Calculated properties

Compound & Space group & Case & Theory & Remark & Volume [Å³/atom] & experimental value \\
\hline
alpha-GaPO4 & P3121 & - & MACE-MPA-0 (machine-learned potential) & - & 14 & volume 12.74 Å³/atom (293 K, diffraction) \\
TaSiC$_{2}$ & No. 186 & - & PBE & - & 12 & - \\
C54 TiSi$_{2}$ & No. 70 & at a pressure of 8 GPa & SevenNet-l3i5 (machine-learned potential) & - & 14 & TiSi2 (Fddd) at ambient pressure: volume 14.14 Å³/atom (diffraction) \\
Co3Cu5 & P2/m & - & EAM (force field) & - & 12 & - \\
In2PAs & P-4m2 & - & PBEsol & - & 27 & - \\
Au$_{3}$Cu$_{3}$Sn$_{2}$ & No. 38 & under uniaxial strain of +4.5% in the [100] direction & r2SCAN+D3(BJ) & - & 17 & - \\
NbSi$_{5}$C$_{6}$ & No. 156 & - & r2SCAN+SOC & - & 11 & - \\
CrFeB$_{4}$ & No. 187 & under uniaxial strain of -1% in the [1$\bar{1}$00] direction & PBEsol & - & 8 & - \\
MnP-type NiSi & Pnma & +2% biaxial strain in the (001) plane & GFN1-xTB (tight binding) & doubtful: it relaxed to a cell whose proportions differ from the given one's by over 8% & 14 & unstrained NiSi (Pnma): volume 12.09 Å³/atom (diffraction) \\
LaIn$_{3}$ & No. 221 & - & PW91 & - & 28 & - \\
CoN & No. 216 & under uniaxial strain of -3.6% in the [111] direction & PET-OMAD-S (machine-learned potential) & - & 9 & - \\
HfZr3N4 & P-6m2 & - & PBEsol & - & 12 & - \\
rock-salt AlAs & - & - & PBE & - & 19 & AlAs (F-43m): volume 22.67 Å³/atom (diffraction) \\
Hf5CN4 & R-3m & +0.75% uniaxial strain along [1-100] & PET-MAD-S 1.6 (machine-learned potential) & - & 12 & - \\
CsCl-type RuGa & - & - & r2SCAN & - & 13 & volume 13.64 Å³/atom (diffraction) \\
VMn$_{2}$ & No. 194 & - & PBEsol & - & 11 & - \\
TiSF$_{2}$ & No. 123 & - & AM05 & - & 18 & - \\
BaCoFeAs$_{2}$ & No. 119 & (001)-plane biaxial strain: +1% & MACE-MPA-0 (machine-learned potential) & - & 20 & - \\
Mn & Fm-3m & at 8 GPa & AM05 & doubtful & 10 & Mn (I-43m) at ambient pressure: volume 12.20 Å³/atom (diffraction) \\
ErTlSe$_{2}$ & No. 166 & - & PET-OMat-S (machine-learned potential) & - & 29 & - \\
KYCo$_{2}$O$_{6}$ & No. 123 & - & PBEsol & - & 10 & - \\
NaLaZr2O6 & Amm2 & - & PBE & - & 14 & - \\
HfSnS$_{4}$ & No. 164 & - & PBE+D3(BJ) & - & 22 & - \\
SnGe$_{5}$Si$_{2}$ & No. 156 & - & r2SCAN & - & 23 & - \\